We ran GGA-PBEsol on Ge substituting for Al in GaAlO3 (R32) (1 in 8) and found that its lattice parameter a is 4.925 Å, its c is 13.31 Å, its average bond length at the dopant site (6 nearest neighbors) is 2.039 Å and its atomic volume change ΔΩ/Ω0 is 2.069 %.
When the (11-20) surface of RhCu (P-6m2) (6.7 Å film) is calculated with LDA (remark: doubtful), the largest single-site spin moment (m_max) is 0.000 Bohr magnetons.
When the (100) surface of AlB2N2P (Imm2) (7.7 Å film) is calculated with PBE+D3, the calculated energy gap is 0.00 eV.
We ran GGA-PBE on a (100) film of W4Mo (about 13 Å thick ({211} on the underlying cubic axes), with Co for the outermost W) and found that its electronic density of states near the Fermi level (within about 0.2 eV) is 0.781 states/eV per atom.
When BiSb3SeTe5 (Cm) is calculated with r2SCAN+rVV10 (remark: doubtful: it includes the strain energy of another functional's geometry), the E_form is -0.19 eV/atom.
When fluorite-type PbF2(111) surface (slab thickness = 13.6 Å) is calculated with GGA-PBEsol, the EA is 2.39 eV.
When Ti3NbCN3 (R3m) is calculated with GGA-PBEsol, the lattice parameter a is 3.018 Å and the c is 29.68 Å.
When a sheet of orthorhombic GeS (Pnma) (3 layers) is calculated with LDA, the EA is 3.91 eV. Measurements on GeS (Pnma) find an electron affinity of 4.11 eV (photoemission ionisation energy minus band gap).